Calculations on the (001) surface of HfTiO4 in #13 (5.0 Å film) with PBEsol yield an ionization energy of 6.1 eV.
Calculations on the (100) surface of Cd3Se2S in #44 (8.6 Å film) with r2SCAN yield an ionization energy of 6.1 eV.
With LDA, we obtain for the (111) surface of vacancy-ordered double perovskite Rb2TiCl6 in Fm-3m (5.7 Å film) an ionization energy of 6.9 eV.
Calculations on the (110) surface of θ-Al2O3 (11.3 Å film) with HSE06@PBE yield an ionization energy of 6.9 eV.
With HSE06@PBE, we obtain for S substituting for Se (next to 3 Sb) in a sheet of Bi2Sb4Se6Te3 (1 in 12) (remark: doubtful) an ionization energy of 5.9 eV.
Calculations on the (110) surface of NaFeF3 in #63 (12.1 Å film) with PBE yield an ionization energy of 4.0 eV.
With PBE, we obtain for the (11-20) surface of InGaPSb in R3m (8.6 Å film) an ionization energy of 4.8 eV.
With r2SCAN, we obtain for the (010) surface of mohite (Cu2SnS3) (5.8 Å film) an ionization energy of 5.1 eV. In experiments on Cu2SnS3 (Cc), the ionisation energy is 5.18 eV (powder, photoemission yield spectroscopy).
Calculations on a freestanding sheet of Ga2SeS with LDA (remark: doubtful) yield an ionization energy of 6.3 eV.
Calculations on the (11-20) surface of ferroelectric LiNbO3 in #161 (7.7 Å film) with PBEsol yield an ionization energy of 7.2 eV.
With PBEsol, we obtain for a (100)-oriented film of Mg5ZnO6 (about 13 Å thick, with Sn for the outermost Mg) an ionization energy of 5.0 eV.
Calculations on the (110) surface of zinc-blende CdSe in #216 (4.3 Å film) with RPBE yield an ionization energy of 5.6 eV. In the lab, CdSe (wurtzite, P63mc) shows an ionisation energy of 6.62 eV ((110) face, photothreshold).
With r2SCAN+rVV10, we obtain for the (110) surface of c-BN (15.3 Å film) an ionization energy of 6.9 eV.
Calculations on the (110) surface of Mg3ZnO4 in #123 (6.4 Å film) with PBE yield an ionization energy of 4.8 eV.
Calculations on the (111) surface of diamond cubic Si (6.3 Å film, hydrogen-capped) with PW91 yield an ionization energy of 5.0 eV.
With rev-vdW-DF2, we obtain for a freestanding sheet of CdSiCl6 in #146 (1 layer) an ionization energy of 7.7 eV.
Calculations on the (11-20) surface of GaAl2PAs2 in #156 (5.9 Å film) with rev-vdW-DF2 yield an ionization energy of 5.5 eV.
Calculations on the (110) surface of Na3Cu2F5 in #139 (7.1 Å film) with PBEsol yield an ionization energy of 3.2 eV.
With PBE+D4, we obtain for a (100) film of KAlF4 (about 7 Å thick (on the ordered crystal's own axes), with H for the outermost F) an ionization energy of 7.2 eV.
Calculations on the (001) surface of alpha-Ge (5.8 Å film, hydrogen-capped) with LDA yield an ionization energy of 5.2 eV.
With MS2, we obtain for a sheet of Sn2BiNbO6 in R3 (2 layers) (remark: doubtful) an ionization energy of 5.1 eV.
With PBE+D3, we obtain for the (11-20) surface of ZnGePAs in R3m (7.8 Å film) an ionization energy of 5.0 eV.
Calculations on the (100) surface of Ba2CaB2O6 in #12 (12.6 Å film) with PBEsol yield an ionization energy of 4.0 eV.
With PBEsol, we obtain for the (0001) surface of beta-Si3N4 (5.8 Å film) an ionization energy of 6.2 eV.
Calculations on the (11-20) surface of Pb4S3Se in #166 (8.4 Å film) with PBE yield an ionization energy of 4.6 eV.
Calculations on the (10-10) surface of cinnabar-type HgTe (6.5 Å film) with PBEsol yield an ionization energy of 4.8 eV. As measured, HgTe (F-43m) has an ionisation energy of 5.5 eV (photoelectric threshold).
Calculations on the (0001) surface of InCu3O2 in #166 (6.5 Å film) with PBE+U yield an ionization energy of 4.8 eV.
With rVV10, we obtain for a freestanding sheet of Bi5Sb3S6Se6 (remark: doubtful) an ionization energy of 5.6 eV.
With r2SCAN+rVV10, we obtain for the (010) surface of monoclinic ZrO2 (10.4 Å film) an ionization energy of 3.8 eV.
Calculations on a freestanding sheet of In2Al3GaSe4S2 with PBE+D3(BJ) (remark: doubtful) yield an ionization energy of 5.8 eV.
Calculations on the (110) surface of rutile TiO2 (6.5 Å film) with PBE yield an ionization energy of 7.4 eV. When it is measured, the ionisation energy is 7.67 eV (single crystal, (110) face, UPS work function plus XPS valence-band edge).
Calculations on a freestanding sheet of rhombohedral WS2 (2 layers) with LDA (remark: doubtful) yield an ionization energy of 5.3 eV. Experimentally, WS2 (R3m) has an ionisation energy of 5.74 eV (film, 1 layer).